Crystal & Space group & Case & Theory & Cell volume per atom [Å3/atom] & experimental value \\
\hline
CdCu₄S₄Se₄Si₂Zn & #1 & uniaxial strain ε = +1% along [010] & r2SCAN & 20.1 & - \\
Pb₄S₆SeSn₃ & #8 & uniaxial strain ε = +1% along [010] & PET-OMAD-S (machine-learned potential) & 25.3 & - \\
C₂V₂W & #36 & - & PBEsol & 10.2 & - \\
NiAs-type PtSb & #194 & - & TM & 20.4 & volume = 20.10 Å³/atom (diffraction) \\